At the DFT (r2SCAN) level, NiAs-type iron telluride shows a magnetic moment of 1.08 μB/atom. At the PET-OMat-S (machine-learned potential) level, RuOs (P-6m2) (1 + 1 superlattice) shows a volume of 14.0 Å³/atom. At the DFT-LDA level, a 2D form of GeBiSbSe₄ (two layers, parallel, Se over a deeper Se) shows a density of states within about 0.2 eV of the Fermi level of 0.115 states/eV per atom. According to PBE+D4, a 2D form of InGaSeTe (two layers, parallel, Se over Ga) has a calculated band gap of 1.05 eV. According to DFT (PBEsol), InGaAl₂P₄ (Pm, #6) (3 + 3 superlattice) has a volume of 21.5 Å³/atom. According to DFT (PBE), PrTaTe (P4/nmm, #129) has a density of states within about 0.4 eV of the Fermi level of 3.134 states/eV per atom, a spin polarisation near the Fermi level of 70.13 % and a largest spin moment on one atom of 2.056 μB. At the PET-OMat-S (machine-learned potential) level, Ga₄SbPAs₂ (Pc, #7) (2 + 2 superlattice) shows a bulk modulus of 57 GPa. At the PBE+D3(BJ) level, a sheet of TiSSe shows a density of states within about 0.2 eV of the Fermi level of 0.261 states/eV per atom. At the MACE-MPA-0 (machine-learned potential) level, HfZrV2Si2Ge2 (Pmm2) (2 + 2 superlattice) (remark: doubtful: it relaxed to a cell whose proportions differ from the given one's by over 8%) shows a formation energy of -0.32 eV/atom. According to MACE-MPA-0+D3(BJ) (machine-learned potential), a sheet of Ga2SeS has a formation energy of -0.60 eV/atom. According to DFT (PBE), a sheet of VTe2 (two layers, turned 180°, Te over V) has a largest spin moment on one atom of 0.942 μB. At the r2SCAN+D3(BJ) level, strontium hydride (Fm3̄m, #225) shows a longitudinal speed of sound in a polycrystal of 4.961 km/s, a transverse speed of sound in a polycrystal of 2.994 km/s and an elastic Debye temperature of 387.1 K. At the DFT (PBEsol) level, CuAu-ordered CuInS2 (P-4m2) shows a formation energy of -0.52 eV/atom. Experiment gives CuInS2 (I-42d) a formation enthalpy of -221.7 kJ/mol. According to DFT (PBE), Mo (Im-3m) has a lattice constant a of 3.162 Å, a density of 10.08 g/cm³, a mean distance to the nearest neighbour of 2.738 Å and a mean distance from Mo to its 8 nearest neighbours of 2.738 Å. In the lab, it shows a = 3.147 Å (body-centred cubic) and a density of 10.2 g/cm³ (bcc, 298 K). According to DFT (PBE), Sc₂Nb₂AuAg (Cm, #8) has a lattice constant a of 13.04 Å, a lattice constant b of 3.026 Å, a lattice constant c of 6.031 Å, a density of 8.326 g/cm³, a mean distance to the nearest neighbour of 2.965 Å and a β of the conventional cell of 103.4 °. According to DFT (PBE), TaNbS2F4 (P4/mmm) (2 + 2 superlattice) has a calculated band gap of 0.00 eV. At the DFT (PBEsol) level, a 2D form of lead chloride shows an ionization potential of 7.37 eV. According to DFT (r2SCAN), Ti₂CuRuNi₂Al₂ (P4mm, #99) (1 + 1 superlattice) (remark: doubtful: it includes the strain energy of another functional's geometry) has a formation energy of -0.53 eV/atom. According to optB88-vdW, a 2D form of InGaO₂ (two layers, parallel, O over O) (remark: doubtful: the smearing may have much effect on the result) has a calculated smallest direct gap of 0.821 eV. At the GFN1-xTB (tight binding) level, MoWS₃Se (P3m1, #156) (2 + 2 superlattice) shows a hole mass (harmonic mean over directions) of 0.794 m_e. At the MACE-MPA-0 (machine-learned potential) level, HfZr₃C₂N₂ (Pmm2, #25) (2 + 2 superlattice) shows a volume of 12.5 Å³/atom. At the DFT-LDA level, In₂Ga₂Sb₃P (Cmm2, #35) (1 + 1 superlattice) shows a formation energy of -0.10 eV/atom. At the PBE+D3(BJ) level, HfWS2Se2 (P3m1) (1 + 1 superlattice) shows a volume of 20.5 Å³/atom. According to DFT-LDA, TaNbMo₂S₈ (Pm, #6) (1 + 1 superlattice) has a density of states within about 0.4 eV of the Fermi level of 0.523 states/eV per atom.